First-principles data

With r²SCAN, we obtain for the TiTaAuN (0001) surface (R-3m) an electron work function of 4.20 eV. With r²SCAN, we obtain for Ti16NiPt16Ge16 (I-43m) a density of 10.03 g/cm^3, an energy relative to competing phases of 27 meV atom⁻¹ and a cohesive energy of 5.68 eV per atom. With r2SCAN+U, we obtain for Ca2Cu6FePt7O24 (P-1) (remark: the magnetic order is undecided) a largest atomic magnetic moment of 3.91 μ_B, a saturation magnetic polarisation J_s of 0.02 T, an absolute value of the spin polarization at E_F of 35 % and a FM stabilisation energy against the most favourable competing order of -6.2 meV per magnetic atom. With r2SCAN+rVV10, we obtain for Mg2BiI (I-42d) a cell volume per atom of 36.7 Å³ per atom. With r2SCAN+rVV10, we obtain for La8CuTe7 (Fm-3m) a magnetic moment of 0.00 μB/atom. Calculations on ScCoC2 (Amm2) with r²SCAN yield an incompressibility of 194 GPa. Calculations on TiZnSb (P4/nmm) with r²SCAN (remark: the magnetic order is undecided) yield a magnetic moment of 0.11 μB/atom. Calculations on corundum-type Ti2O3 (R-3c) with HSE yield a calculated minimum vertical gap between the valence and conduction bands of 0.50 eV. Calculations on RbNaNi2Rh2AlSi3 (P4mm) with r2SCAN+rVV10 yield a magnetic moment of 0.00 μB/atom. With r2SCAN+rVV10, we obtain for Ba2PdH4 (P1) a density of 5.12 g/cm^3, an energy relative to competing phases of 19 meV atom⁻¹ and a cohesive energy of 3.23 eV per atom. With r²SCAN, we obtain for ZrCo3 (Cmcm) a weighted surface energy of the Wulff shape of 2.11 J m⁻², a fraction of the Wulff shape covered by the predominant {hkl} family of 29 %, a Wulff shape flatness of 1.08, an elongation of the equilibrium crystal shape of 1.04, a Wulff shape sphericity Ψ of 0.96 and an energy of formation for a particle 5 nanometres in size of 0.128 eV per atom. Calculations on Mg2CdAs2 (Ibca) with r²SCAN yield a magnetic moment of 0.00 μB/atom. Calculations on Cu2Nb8O21 (C2/m) with HSE yield a calculated minimum vertical gap between the valence and conduction bands of 2.30 eV, a calculated E_g (with SOC) of 2.26 eV, a density of 5.93 g/cm^3 and an energy relative to competing phases of 36 meV atom⁻¹. When it is measured, the band gap is 1.65 eV (powder, UV-vis diffuse reflectance). With r²SCAN, we obtain for the beta-ThSiO4 (100) surface an E_surf of 0.90 J m⁻². With r2SCAN+rVV10, we obtain for GeSi11C12 (P31m) an incompressibility of 227 GPa. Calculations on the (0001) surface of MoBTe3 (P-3m1) with r2SCAN+D4 yield an ionization potential of 4.92 eV. Calculations on Cs2Sc9Te12 (P-31m) with r2SCAN+rVV10 yield a ΔH_f of -1.43 eV per atom. Calculations on AgCuAl2S4 (I-4) with HSE yield a calculated minimum vertical gap between the valence and conduction bands of 3.04 eV, a calculated E_g (with SOC) of 3.03 eV, a density of 3.67 g/cm^3 and an energy relative to competing phases of 13 meV atom⁻¹. With HSE, we obtain for Ba2CaH6 (Pnma) a calculated minimum vertical gap between the valence and conduction bands of 3.67 eV and a calculated E_g (with SOC) of 3.55 eV. Calculations on the Re2Pt2N (0001) surface (P63/mmc) with r²SCAN yield an E_surf of 0.90 J m⁻². Calculations on GaAlSbAs (R3m) with HSE yield a calculated band gap of 0.22 eV. Calculations on the (10-14) surface of Ca2AlSbO6 (R-3) with r²SCAN yield an E_surf of 1.61 J m⁻². With rev-vdW-DF2, we obtain for Cs2La2S3 (R-3m) a cell volume per atom of 36.0 Å³ per atom. Calculations on Co18Ni14IrCu8Au2 (R-3m) with r²SCAN (remark: the magnetic order is undecided) yield a largest atomic magnetic moment of 2.00 μ_B, a saturation magnetic polarisation J_s of 1.02 T, an absolute value of the spin polarization at E_F of 55 % and a FM stabilisation energy against the most favourable competing order of 0.0 meV per magnetic atom. Calculations on Bi24O37 (P1) with r²SCAN yield a density of 8.90 g/cm^3, an energy relative to competing phases of 18 meV atom⁻¹ and a cohesive energy of 3.87 eV per atom. Calculations on LaTh3Al8 (P6/mmm) with r²SCAN yield a ΔH_f of -0.50 eV per atom. Calculations on Hg2GeSe4 (I-4) with the study of doping limits (r2SCAN, against HSE06's band edges) yield a p-type Fermi level limit above E_v of 0.43 eV and an n-type doping limit below the conduction band minimum of -0.37 eV. With r²SCAN, we obtain for Fe2Au (I4/mmm) an incompressibility of 165 GPa. With r²SCAN, we obtain for CuAlSi2As4 (I-4) a clamped-ion permittivity ε_∞ computed with the r2SCAN functional of 12.01. With r²SCAN, we obtain for VMo7PdAu3 (C2/m) a shear modulus of elasticity of 76 GPa and a Young modulus of 204 GPa. With HSE, we obtain for AgCuSb2Se4 (P21/m) a calculated minimum vertical gap between the valence and conduction bands of 1.32 eV. With r2SCAN+rVV10, we obtain for Li2Ba2AgAsTe2 (P3m1) a magnetic moment of 0.00 μB/atom.